DFT results

formula	space group	case	method	result	experiment
CaAu2Sn7	I4/mmm	-	DFT (LDA)	near-Fermi-level density of states (DOS, window half-width ≈ 0.2 eV) 0.477 states/eV per atom	-
LiSc4Co2	R-3m	on the lattice of LiSc4Ir2	hybrid DFT (HSE06)	near-Fermi-level density of states (DOS, window half-width ≈ 0.2 eV) 0.694 states/eV per atom	-
CoNi	Pm-3m, cubic	-	MS1	near-Fermi-level density of states (DOS, window half-width ≈ 0.2 eV) 0.927 states/eV per atom; mean Fermi speed 3.993 10⁵ m/s; spin polarization near E<sub>F</sub> -65.45 %; max. atomic spin moment m<sub>s</sub> 1.969 μB; relative energy vs. the P4/mmm polymorph 66.93 meV per atom	CoNi (alloy, Fm-3m): ordered moment = 1.8 μB (for Co, neutron diffuse scattering)
δ-Ni<sub>2</sub>Al<sub>3</sub>	-	-	hybrid DFT (HSE06)	near-Fermi-level density of states (DOS, window half-width ≈ 0.2 eV) 0.205 states/eV per atom; G<sub>VRH</sub> 97.59 GPa; VRH-averaged elastic modulus E 238.4 GPa; stiffness matrix element C11 265.5 GPa; stiffness matrix element C12 88.14 GPa; stiffness matrix element C13 67.60 GPa	Young's modulus = 224 GPa
Ge<sub>3</sub>SSe<sub>3</sub>Te<sub>2</sub>	P3m1, trigonal	-	DFT (LDA)	near-Fermi-level density of states (DOS, window half-width ≈ 0.2 eV) 0.488 states/eV per atom	-
Zr2InN	P63/mmc	+1.6% biaxial strain in the (0001) plane	r2SCAN+rVV10	near-Fermi-level density of states (DOS, window half-width ≈ 0.2 eV) 0.417 states/eV per atom; mean in-plane stress σ<sub>∥</sub> (positive = tensile) 3.830 GPa	-
Zr<sub>5</sub>Te<sub>4</sub>	I4/m, tetragonal	+3% uniaxial strain along [100]	WC	near-Fermi-level density of states (DOS, window half-width ≈ 0.2 eV) 0.656 states/eV per atom	-
HfPt2Se4Te2	Cm	+2% biaxial strain in the (001) plane	r2SCAN+rVV10	near-Fermi-level density of states (DOS, window half-width ≈ 0.2 eV) 0.131 states/eV per atom	-
Sc<sub>5</sub>Co<sub>4</sub>Pd	P4/mmm, tetragonal	-3% biaxial strain in the (001) plane	hybrid DFT (HSE06)	near-Fermi-level density of states (DOS, window half-width ≈ 0.2 eV) 0.196 states/eV per atom	-
Co3Pt2Fe3	R-3m	-	DFT-PBEsol	near-Fermi-level density of states (DOS, window half-width ≈ 0.2 eV) 0.989 states/eV per atom; spin polarization near E<sub>F</sub> -69.64 %; max. atomic spin moment m<sub>s</sub> 2.846 μB	-
3R-niobium disulfide	-	at 4 GPa	r2SCAN+D3(BJ)	near-Fermi-level density of states (DOS, window half-width ≈ 0.2 eV) 0.886 states/eV per atom; mean Fermi speed 2.440 10⁵ m/s	-
Fe6GaSn	P-6m2	-	DFT (r2SCAN)	near-Fermi-level density of states (DOS, window half-width ≈ 0.2 eV) 0.492 states/eV per atom; spin polarization near E<sub>F</sub> -32.48 %; max. atomic spin moment m<sub>s</sub> 2.688 μB	-